Simulation summary

AM05+SOC run on RuAl2 (space group I4/mmm), +2.25% uniaxial strain along [001] finished: elastic strain energy = 4.470 meV per atom, uniaxial normal stress (compression negative) = 4.568 GPa
DFT (PBEsol) run on Ca3Bi2 (space group P-3m1, #164) finished: calculated Eg (direct) = 0.363 eV
HISS run on VGe2 (space group I4/mmm, #139) finished: average volume per atom = 14.0 Å^3/atom
r2SCAN+D3(BJ)-ATM run on SrAs2O6 (space group C2/m, #12) finished: frequency of the lowest Γ-point optical mode (negative values denote imaginary frequencies) = 108.9 cm-1, mean high-frequency relative permittivity = 3.475, n_avg (long-wavelength limit, mean over directions) = 1.864
r2SCAN meta-GGA run on Ga7AlN5As3 (space group P3m1, #156), -1.5% biaxial strain in the (0001) plane (remark: without LO-TO splitting) finished: highest phonon wavenumber at q = 0 (without LO–TO splitting) = 625 cm-1
PBEsol+D3(BJ) run on RbKBr2F2 (space group Cmcm), +3% biaxial strain in the (100) plane finished: calculated band gap = 1.75 eV
vdW-DF-cx run on Nb2VSi2 (space group P4/mbm, #127) finished: electronic DOS in a window of about ±0.2 eV centered on the Fermi energy = 0.768 states/eV per atom
PET-OMat-S+D3(BJ) (machine-learned potential) run on ZrW2O8 (space group P-3m1) (remark: doubtful: the cell is unstable against strain in DFT) finished: elastic modulus C44 = 7.94 GPa, ν (Hill average) = 0.408, polycrystalline P-wave velocity = 3.041 km/s, transverse sound velocity vt of the polycrystalline aggregate = 1.200 km/s, Debye characteristic temperature from elastic data = 156.8 K; vs experiment: ZrW2O8 (P213): Debye temperature = 311 K (calorimetric, low-temperature heat capacity)
r2SCAN meta-GGA run on TaVSi2As2 (space group P4mm, #99) (remark: doubtful) finished: resistivity ρ at 300 K = 49.4 micro-ohm cm
PET-OMAD-S (machine-learned potential) run on Y2ScGaN4 (space group R3m, #160) finished: elastic modulus C44 = 78.21 GPa, ν (Hill average) = 0.320, polycrystalline P-wave velocity = 6.841 km/s, transverse sound velocity vt of the polycrystalline aggregate = 3.519 km/s, Debye characteristic temperature from elastic data = 509.2 K
AM05 run on WMoRuNi (space group Pmmm) finished: formation energy = -0.01 eV/atom
MACE-MPA-0 (machine-learned potential) run on Mg4InGaBi2N8 (space group Pm) finished: formation energy = -0.15 eV/atom
PET-OMat-S+D3(BJ) (machine-learned potential) run on ordered Sc0.5Al0.5N (space group P-4m2, #115), -1% biaxial strain in the (001) plane finished: isotropic average of the lattice thermal conductivity tensor at room temperature = 102.1 W/m-K, lattice thermal conductivity perpendicular to the c axis at room temperature = 118.2 W/m-K, κph ∥ c at room temperature = 69.90 W/m-K, Tr(κL)/3 at room temperature with zero isotopic mass variance = 102.2 W/m-K
DFT-LDA run on CoPdGe4 (space group R-3m, #166) (remark: doubtful: it includes the strain energy of another functional's geometry) finished: formation energy = -0.24 eV/atom
HSE06 hybrid DFT run on Ag6Si (space group C2/m, #12) finished: formation energy = 0.10 eV/atom
r2SCANh run on AgGaGeSeS3 (space group P1, #1), on the lattice of NaGaGeSeS3 finished: calculated band gap = 2.49 eV